rhombohedral HfTiC (R3m), +1% equibiaxial strain in (0001) by GGA-PBE -> computed band-gap energy 0.00 eV
tetragonal ordered AlTe0.5Se0.5 (P4/mmm) by GGA-PBEsol -> E_f -0.03 eV/atom
tetragonal Li2BaTa2O7 (I4/mmm), uniaxial strain ∥ [110]: -1.5% by GGA-PBEsol -> average electron effective mass 0.41 m_e
orthorhombic GePbCSn (Pmm2) by PET-MAD-S 1.6 (machine-learned potential) (remark: doubtful: it relaxed to a cell whose proportions differ from the given one's by over 8%; without LO-TO splitting) -> highest phonon wavenumber at q = 0 (without LO–TO splitting) 510 cm-1
monoclinic Tl3AsSe2S (Cm), uniaxial strain ∥ [001]: +1.6% by r²SCAN -> computed band-gap energy 1.03 eV
tetragonal TiWO5 (I4mm) by GGA-PBE -> cell volume per atom 17.7 A^3/atom
hexagonal Ag6SbBi (P-6m2) by r²SCAN (remark: doubtful) -> DOS within ~0.2 eV of E_F 0.178 states/eV per atom
tetragonal NaLaHf2O6 (P4/mmm), at 6 gigapascals by GGA-PBE -> cell volume per atom 13.4 A^3/atom
trigonal SnSi5C6 (P3m1), uniaxial strain ∥ [0001]: -1.5% by SevenNet-l3i5 (machine-learned potential) -> cell volume per atom 11.3 A^3/atom
orthorhombic CoFe (Cmmm), uniaxial strain ∥ [001]: +1.5% by SevenNet-l3i5 (machine-learned potential) -> cell volume per atom 11.3 A^3/atom [lab value: unstrained CoFe (Pm-3m): volume 11.66 Å³/atom (diffraction)]
orthorhombic Ti3CoPd2Ge3 (Amm2), uniaxial strain ∥ [100]: +1% by MACE-MPA-0 (machine-learned potential) -> cell volume per atom 15.1 A^3/atom
monoclinic ordered Zr0.8Ti0.2N (C2/m), +1.5% equibiaxial strain in (001) by PET-OMat-S (machine-learned potential) -> strain-induced change in total energy 7.367 meV atom⁻¹, avg. in-plane stress (+ = tension) 6.576 GPa
rhombohedral ordered Sn0.75Si0.25O2 (R-3), -1% equibiaxial strain in (0001) by optB88-vdW -> computed band-gap energy 0.76 eV
ilmenite cadmium titanate (R-3) by PBEsol+U (remark: doubtful) -> hole eff. mass (directional harmonic avg.) 1.659 m_e
rhombohedral Cd4Zn3SeTe6 (R3m) by GGA-PBE -> hole eff. mass (directional harmonic avg.) 0.182 m_e
tetragonal YSc2InN4 (I-4m2), +2.25% equibiaxial strain in (001) by GGA-PBEsol -> cell volume per atom 12.8 A^3/atom